Pb₃ZrTi₂O₉ (P4/mmm) by r²SCAN → enthalpy of formation -2.6 eV per atom
Ga₃As₂Sb (I4̄m2) by GGA-PBEsol → lattice parameter a 4.120 Å, c lattice constant 17.40 Å, mass density 5.406 g cm⁻³, average nearest-neighbor distance ⟨dNN⟩ 2.500 Å
B2NP (Pmm2), at 1 GPa by rev-vdW-DF2 → cell volume per atom 12 Å³ per atom
Mo₄S₇Se (P3m1) by PBE+D3(BJ) → enthalpy of formation -1.0 eV per atom
ZrSSe, isolated sheet by PET-MAD-S 1.6+D3(BJ) (machine-learned potential) → enthalpy of formation -1.6 eV per atom
CaPd5 (P6/mmm), +1.6% biaxial strain in the (0001) plane by RPBE → cell volume per atom 19 Å³ per atom [measured: unstrained CaPd5 (P6/mmm): volume = 16.15 Å³/atom (diffraction)]
KEuHfNbO6 (F-43m) by PBE+U (remark: doubtful) → hole effective mass (harmonic mean over directions) 2.697 m₀
Ru₄Rh₂CoNiAl₈ (Cmmm) by vdW-DF-C09 → enthalpy of formation -0.7 eV per atom
Sc₂InGaO₆ (P6̄m2) by GGA-PBEsol → cell volume per atom 12 Å³ per atom
TiNbGe2Si2 (C2) by optB88-vdW → theoretical band-gap energy 0.0 eV
rock salt LiH, +2% (001) biaxial strain, out-of-plane dimension fixed by GGA-PBEsol (remark: without LO-TO splitting) → maximum zone-center phonon frequency (no LO-TO splitting) 651 cm-1 [measured: unstrained LiH (Fm-3m): highest zone-centre phonon = 592 cm⁻¹ (zone-centre TO phonon)]
MgAl (R3̄m), at the lattice parameters of InAl by GGA-PBE (remark: doubtful: the k-mesh, or the interpolation on it, may be too coarse) → density of states N(E) averaged over approximately EF ± 0.2 eV 0.433 states/eV per atom, average Fermi velocity 11.65 10⁵ m/s
GeZrO₃ (Amm2) by PET-OMat-S (machine-learned potential) → lowest q = 0 optical phonon frequency ν_opt (minus sign if imaginary) -224.5 cm-1
Al₂AsP (P4̄m2), uniaxial [001] strain of -3% by GGA-PBE → theoretical minimum direct band gap 1.194 eV
Co₃PdTe₄ (P2/m), -3.6% (100) biaxial strain, out-of-plane dimension fixed by GGA-PBE (remark: doubtful) → average nearest-neighbor distance ⟨dNN⟩ 2.550 Å, minimum first-shell distance around Pd 2.663 Å, longest Pd–neighbour distance in the first coordination sphere 2.726 Å
PtSe2, sheet, +3% biaxial strain in its plane by r²SCAN → lowest q = 0 optical phonon frequency ν_opt (minus sign if imaginary) 173.2 cm-1
Hf2ZrNbN4 (P3m1), at 5 GPa by GGA-PBEsol → theoretical band-gap energy 0.0 eV
BiRuO₃ (P4mm) by rev-vdW-DF2 → enthalpy of formation -1.0 eV per atom
MnNbP₂ (P3̄m1) by revPBE → magnetic moment per atom 0.5 μB per atom
wurtzite InP (P6₃mc) by GGA-PBEsol → Voigt–Reuss–Hill shear modulus 31.94 GPa, Hill-averaged Young's modulus 82.62 GPa, elastic constant C11 112.9 GPa, elastic constant C12 48.90 GPa, elastic constant C13 36.57 GPa [measured: InP (F-43m): shear modulus = 33 GPa, Young's modulus = 86 GPa]
TiCr3S6 (R3) by rev-vdW-DF2+U (remark: doubtful) → magnetic moment per atom 0.2 μB per atom
CsCl (Pm-3m), -4.5% biaxial strain in the (110) plane by DFT-LDA → cell volume per atom 30 Å³ per atom [measured: unstrained CsCl (Pm-3m): volume = 34.84 Å³/atom (diffraction)]
Si₃GeO₈ (C2) by rigid-ion Morse (force field) → cell volume per atom 14 Å³ per atom
Hf₂ZrNb₂N₅ (I4mm), +1.6% (100) biaxial strain, out-of-plane dimension fixed by GGA-PBE (remark: doubtful) → energy relative to the unstrained structure 11.09 meV atom⁻¹